Calculated properties

Au3Be4Mg (R3), neutral vacancy on the Au sublattice, 32-site supercell, all Δμ = 0 relative to the elemental phases; r2SCAN (remark: doubtful: it includes the strain energy of another functional's geometry); formation energy 1.25 eV
PdTe2 (P-3m1); PBEsol; density of states within about 0.2 eV of the Fermi level 0.492 states/eV per atom; mean Fermi velocity 6.363 10⁵ m/s
NiAl (nickel monoaluminide) (R-3m), Pd-on-Ni substitution, +1.6% (0001) biaxial strain ({111} of the parent cubic lattice), 1 out of 16 replaced; PBE; density of states within about 0.4 eV of the Fermi level 0.496 states/eV per atom
ordered ScAuSn0.5Ge0.5 (P-4m2); PBEsol; calculated band gap 0.21 eV
Mg2ZnO3 (P-3m1), (10-10) surface, 7.8 Å film; PBEsol; ionization potential 4.06 eV
Cu3S2Se2Ta (Cmm2); PBE; volume 22.6 Å³ per atom
WAlAs (I4mm), (110) surface, 4.6 Å film; PBEsol; density of states within about 0.2 eV of the Fermi level 0.893 states/eV per atom
AgAu5, (100)-oriented slab, around 14 Å thick, {111} surface in the parent cubic setting, substitutional Pt on the outermost Au sites; PBE; work function 5.77 eV
ordered HfPtSe0.5S1.5Te2, isolated sheet; PBE; formation energy -0.71 eV per atom
GaAlO3 (Cc); r2SCAN; formation energy -2.60 eV per atom
Ti2CoCuSb2 (R3m), (11-20) surface, 4.2 Å film; revPBE; calculated band gap 0.00 eV
ordered AlP0.5As0.25Sb0.25 (Pmm2); PBE; volume 23.6 Å³ per atom
AsO8PV2 (Amm2); PBE; density 3.992 g/cm³; mean distance to the nearest neighbour 1.691 Å; lattice constant a 6.443 Å; lattice constant b 5.409 Å; lattice constant c 8.015 Å; mean distance from P to its 4 nearest neighbours 1.570 Å
Na2Nb4O11 (C2/m), Cu-on-Na substitution, site fraction 1/4; HSE06; calculated widest gap near the Fermi level 2.551 eV; calculated gap between filled and empty levels 2.551 eV [measured: undoped Na2Nb4O11 (C2/c): band gap = 3.6 eV (powder)]
wurtzite boron nitride, (10-10)-oriented surface, 13.2 Å slab; PBE; ionization potential 6.44 eV
Au2CuSn3 (Cmc21), As substituting for Sn (next to 4 Au and 2 Cu), 16.7% As; PBEsol; density of states within about 0.4 eV of the Fermi level 0.368 states/eV per atom
ordered NbAs0.5P0.5 (Pc); PBEsol; lattice constant a 4.785 Å; lattice constant b 4.783 Å; lattice constant c 6.194 Å
Al4Ir2MoRu2 (P3m1), neutral Ru-on-Ir antisite defect (next to 7 Al and 1 Ru), 36-site supercell, all Δμ = 0 relative to the elemental phases; MS2 (remark: doubtful: it includes the strain energy of another functional's geometry); formation energy 1.14 eV
β-trisilicon tetranitride, (0001)-oriented surface, 7.3 Å slab; HSE06@PBE; electron affinity 3.34 eV [measured: Si3N4 (amorphous): electron affinity = 2 eV]
AgGaO2 (silver gallate) (P3m1), (11-20)-oriented surface, 9.3 Å slab; PBE (remark: doubtful: the cells may differ in a second way, such as a distortion that only some of them made, so their differences needn't come from the stated change); ionization potential 6.10 eV
delta3-molybdenum mononitride; PBE; density of states within about 0.4 eV of the Fermi level 0.409 states/eV per atom
N2TaW (Pmm2), neutral vacancy on the Ta sublattice, simulation box of 32 atoms; PBEsol; density of states within about 0.4 eV of the Fermi level 0.271 states/eV per atom
tetragonal CsAuCl3 (I4/mmm), Pt substituting for Au (4-fold site), 1 in 6; PBE (remark: doubtful); lattice constant a 7.591 Å; lattice constant c 11.22 Å; mean distance from the doped site to its 4 nearest neighbours 2.316 Å; change in volume per atom -1.421 %
AlB5N6 (Cm), isolated sheet, 1 layer thick; rev-vdW-DF2; formation energy -1.13 eV per atom
AlAuCu2 (Pmmm); PBEsol; lattice constant a 2.893 Å; lattice constant b 3.473 Å; lattice constant c 5.455 Å; density 10.63 g/cm³; mean distance to the nearest neighbour 2.590 Å; shortest distance between two atoms 2.539 Å
ClFeO3Sr2 (P4/nmm); PBEsol (remark: not the ground state; doubtful); density of states within about 0.4 eV of the Fermi level 0.276 states/eV per atom; spin polarisation near the Fermi level -57.94 %
ordered Ga0.5Al0.5N (P3m1); GW (G0W0 from PBE); calculated band gap 4.32 eV
ordered Ba1.5Sr1.5P2O8 (C2/m); LDA (remark: doubtful: it includes the strain energy of another functional's geometry); formation energy -3.38 eV per atom
corundum-type gallium sesquioxide, (0001)-oriented surface, 4.5 Å slab; PBEsol; ionization potential 6.21 eV
Co4Fe3Ni (Amm2); PBEsol; net magnetic moment 1.78 μB per atom
HgGeSe2 (Pmn21), (100) surface, 3.9 Å film; HSE06 (remark: doubtful); calculated band gap 0.80 eV
ordered GaP0.4As0.6 (Cm), (010)-oriented surface, 7.9 Å slab; PBEsol+D3 (remark: doubtful: it includes the strain energy of another functional's geometry); surface energy 0.91 J/m²